Q: What does DFT (PBEsol) give for gallium(III) nitride (GaN)?
A: The calculated E_gap is 1.67 eV.
Measurements on it find a band gap of 3.4 eV (wurtzite, optical).

Q: What does GLLB-SC give for Ca5As3H (No. 193) (-2% biaxial strain in the (0001) plane)?
A: The CBM effective mass is 0.87 mₑ.

Q: What does DFT (PBE) give for Nb2AsP (Imm2) (-1.5% uniaxial strain along [010]) (remark: doubtful)?
A: The N(E) within ~0.2 eV of E_F is 0.172 states/eV per atom.

Q: What does DFT (PBEsol) give for MnFePb4 (No. 97)?
A: The crystallographic density D_x is 11.93 g/cm³, the average nearest-neighbor distance is 2.862 Å, the a-axis lattice constant is 6.909 Å, the unit cell dimension c is 5.480 Å and the average distance from the Pb site to its 15 nearest neighbors is 3.344 Å.

Task: estimate the MEAM (force field) result for manganese metal (Mn) (No. 225).
Answer: incompressibility 136 GPa
Measurements on Mn (α, I-43m) find a bulk modulus of 120 GPa.

Task: estimate the PBE+D3(BJ) result for MgZn4O5 (No. 166) (+1.12% shear strain between [0001] and [11-20]).
Answer: CBM effective mass 0.20 mₑ

Task: estimate the DFT (PBE) result for a sheet of BiSbS3 (remark: doubtful).
Answer: electron affinity χ 5.33 eV

Task: estimate the r2SCAN meta-GGA result for a nanosheet of InGa5Te6 (+2.4% biaxial strain in its plane).
Answer: electron affinity χ 3.72 eV

Task: estimate the DFT (PBEsol) result for SnGe2S3 (No. 156).
Answer: Voigt–Reuss–Hill shear modulus 31.38 GPa, E_Hill 78.32 GPa, elastic stiffness c11 115.5 GPa, elastic stiffness c12 25.47 GPa, elastic stiffness c13 36.10 GPa and elastic stiffness c33 58.78 GPa

Task: estimate the DFT (PBEsol) result for silicon dioxide (SiO2) (No. 182) (+1.2% biaxial strain in the (0001) plane).
Answer: strain energy 0.664 meV/atom and ⟨σ_∥⟩ (tension positive) 0.634 GPa

Task: estimate the DFT (PBEsol) result for CdZn4S5 (No. 160).
Answer: directionally averaged hole effective mass (harmonic mean) 0.507 mₑ

Task: estimate the DFT (PBEsol) result for MoP (P63/mmc).
Answer: heat of formation -0.73 eV/atom

Task: estimate the GFN1-xTB (tight binding) result for γ-silicon nitride (at 8 GPa).
Answer: directionally averaged hole effective mass (harmonic mean) 0.905 mₑ

Q: What does DFT-LDA give for IrCo (R-3m) (+1.2% uniaxial strain along [11-20])?
A: The cell volume per atom is 12.2 A^3/atom.

Task: estimate the DFT (PBEsol) result for SnGeSiO6 (No. 3).
Answer: calculated E_gap 2.92 eV

Q: What does DFT (PBE) give for ScAg2 (No. 139) (+1.5% uniaxial strain along [110])?
A: The N(E) within ~0.2 eV of E_F is 0.432 states/eV per atom, the strain energy is 2.066 meV/atom and the σ_uniaxial (tensile > 0) is 2.148 GPa.

Q: What does PET-OMAD-S (machine-learned potential) give for gamma-titanium aluminide (No. 123) (at 3 GPa) (remark: without LO-TO splitting)?
A: The ω_max(Γ) is 322 1/cm.

Q: What does r2SCAN meta-GGA give for CdHg2ZnTe4 (No. 25)?
A: The a-axis lattice constant is 4.558 Å, the unit cell dimension b is 9.142 Å, the unit cell dimension c is 6.446 Å, the crystallographic density D_x is 6.734 g/cm³, the average nearest-neighbor distance is 2.746 Å and the min. Hg–1NN distance is 2.835 Å.

Q: What does MEAM (force field) give for aluminum nitride (AlN) (No. 216) (+0.8% biaxial strain in the (110) plane)?
A: The cell volume per atom is 10.5 A^3/atom.
In the lab, unstrained AlN (P63mc) shows a volume of 10.43 Å³/atom (diffraction).

Task: estimate the DFT (PBE) result for MgZn3S4 (P3m1).
Answer: a-axis lattice constant 3.892 Å, unit cell dimension c 12.75 Å, crystallographic density D_x 3.461 g/cm³ and average nearest-neighbor distance 2.369 Å

Task: estimate the PBE0@PBE result for MgCdZn2O4 (No. 111).
Answer: calculated min. direct gap 3.030 eV

Q: What does r2SCAN meta-GGA give for TaNbTiVO8 (No. 8) (remark: doubtful: it includes the strain energy of another functional's geometry)?
A: The heat of formation is -2.93 eV/atom.

Q: What does DFT (PBE) give for Pt3PdSi4 (Pm)?
A: The N(E) within ~0.2 eV of E_F is 0.244 states/eV per atom.

Q: What does LAK give for LaLuAl2O6 (No. 146) (+1% biaxial strain in the (0001) plane)?
A: The directionally averaged hole effective mass (harmonic mean) is 1.032 mₑ.

Q: What does DFT (PBEsol) give for a nanosheet of SnBiSbTe4?
A: The electron affinity χ is 4.32 eV.

Q: What does WC give for L21 Ru2FeSn?
A: The net magnetic moment μ is 1.03 μB per atom.
In experiments on it, the saturation moment per atom is 0.825 μB (Heusler, 77 K, in a field of 7 kOe).

Task: estimate the PET-OMAD-S (machine-learned potential) result for InGa4P3As2 (R3m) (+3% uniaxial strain along [0001]).
Answer: cell volume per atom 22.5 A^3/atom

Q: What does DFT (PBEsol) give for Mg3Sb2 (P-3m1) (+0.5% biaxial strain in the (11-20) plane) (remark: doubtful: the gap is so narrow that the bands may be crossed or inverted)?
A: The calculated E_gap is 0.09 eV.
As measured, unstrained Mg3Sb2 (α, P-3m1) has a band gap of 0.82 eV (298 K).

Task: estimate the optB88-vdW result for Mo3ReS5Se3 (No. 156) (+1.6% biaxial strain in the (0001) plane).
Answer: net magnetic moment μ 0.02 μB per atom

Task: estimate the GFN1-xTB (tight binding) result for In2PAs (No. 160).
Answer: Voigt–Reuss–Hill shear modulus 19.53 GPa, E_Hill 52.88 GPa, elastic stiffness c11 90.48 GPa, elastic stiffness c12 47.48 GPa, elastic stiffness c13 42.39 GPa and elastic stiffness c33 95.66 GPa

Q: What does PET-OMAD-S (machine-learned potential) give for silicon carbide (SiC) (No. 156)?
A: The shear sound speed (polycrystalline) is 7.426 km s⁻¹ and the Debye temperature Θ_D from the average sound velocity is 1117 K.
In experiments on SiC (3C, F-43m), the Debye temperature is 1200 K (quoted as acoustic-phonon Debye temperature, approximate). In experiments on SiC (phase not stated), the transverse speed of sound is 7600 m/s (ceramic, 1.8% porosity).

Q: What does HSE06 hybrid DFT give for a nanosheet of BiSbSe3 (-1.2% biaxial strain in its plane)?
A: The calculated min. direct gap is 1.528 eV.